Task: estimate the vdW-DF result for tetragonal cesium tetrafluoromanganate(II) [#139].
Answer: volume per atom 21 Å3/atom

Q: What does SevenNet-l3i5 (machine-learned potential) give for Ta2Au2C [R-3m]?
A: The volume per atom is 16 Å3/atom.

Task: estimate the WC result for orthorhombic potassium lithium antimonide (K2LiSb) [#63].
Answer: volume per atom 35 Å3/atom

Task: estimate the SOGGA11-X result for Cs2KIrO6 [Fm-3m].
Answer: volume per atom 18 Å3/atom

Q: What does HSE06 give for monoclinic KGaSiS4 [#5]?
A: The volume per atom is 26 Å3/atom.

Task: estimate the r2SCAN result for 6H-ZnS [P63mc].
Answer: volume per atom 20 Å3/atom
Measurements on ZnS (16-layer polytype, P63mc) find a volume of 19.78 Å³/atom (diffraction).

Task: estimate the PBEsol result for orthorhombic Cs4Mg2Cd2Sb3As [#42].
Answer: volume per atom 34 Å3/atom

Task: estimate the TM result for tetragonal Pt-Cu-Al compound Pt2CuAl [#123].
Answer: volume per atom 14 Å3/atom

Q: What does PBEsol give for monoclinic Pb2GeF8 [#12]?
A: The volume per atom is 16 Å3/atom.

Q: What does PBEsol give for tetragonal EuAg2GeSi [#107]?
A: The volume per atom is 19 Å3/atom.

Task: estimate the GFN1-xTB (tight binding) result for monoclinic Ga4NP2As [#8] (ε_[001] = -1.5%, uniaxial).
Answer: volume per atom 20 Å3/atom

Q: What does r2SCAN-L give for hexagonal Y-Pd-Al compound YPd2Al3 [#191]?
A: The volume per atom is 17 Å3/atom.

Q: What does MACE-MPA-0 (machine-learned potential) give for SrLaPd2As2 [Imm2]?
A: The volume per atom is 23 Å3/atom.

Task: estimate the OFR2 result for rhombohedral barium scandium gallium oxide (BaScGa2O6) [#148].
Answer: volume per atom 15 Å3/atom

Task: estimate the OFR2 result for tetragonal Rb2MgF2I2 [#139].
Answer: volume per atom 26 Å3/atom

Task: estimate the PET-OMat-S (machine-learned potential) result for orthorhombic In3Ga2P2As3 [#44] (under biaxial strain of -3.6% in the (010) plane).
Answer: volume per atom 25 Å3/atom

Q: What does r2SCAN give for B-tantalum(V) oxide [#15] (under biaxial strain of +1.5% in the (001) plane)?
A: The volume per atom is 12 Å3/atom.
Experimentally, unstrained Ta2O5 (Pmmm) has a volume of 12.73 Å³/atom (diffraction).

Task: estimate the r2SCAN result for rocksalt tantalum(IV) carbide (under biaxial strain of -3.6% in the (111) plane).
Answer: volume per atom 11 Å3/atom
Experimentally, unstrained TaC (Fm-3m) has a volume of 11.04 Å³/atom (diffraction).

Q: What does LDA give for rocksalt germanium(II) selenide [#225]?
A: The volume per atom is 21 Å3/atom.
Measurements on GeSe (Pnma) find a volume of 22.91 Å³/atom (diffraction).

Task: estimate the r2SCAN result for monoclinic aluminum orthoniobate.
Answer: volume per atom 12 Å3/atom

Task: estimate the r2SCAN result for rhombohedral In2Ga5P5Sb2 [#160].
Answer: volume per atom 24 Å3/atom

Q: What does vdW-DF give for rhombohedral Zn2SnSiO6 [#146]?
A: The volume per atom is 11 Å3/atom.

Q: What does PBEsol give for monoclinic scandium zirconium tantalum nitride (Sc2ZrTaN4) [#10] (ε_[001] = +2.25%, uniaxial)?
A: The volume per atom is 11 Å3/atom.

Task: estimate the HSE06+D3 result for CO [Pnma].
Answer: volume per atom 22 Å3/atom